Simulation summary

* cubic Cs2PtBr6 in Fm-3m, cubic, constrained to the Cs2PtCl6 lattice: PBE computed E$_{g}$ 1.17 eV; vs measured: unstrained Cs2PtBr6 (Fm-3m): optical gap 1.88 eV (powder)
* SnGeO4 in Pmn21, -0.8% biaxial strain in the (001) plane: HSE06@PBE computed E$_{g}$ 2.48 eV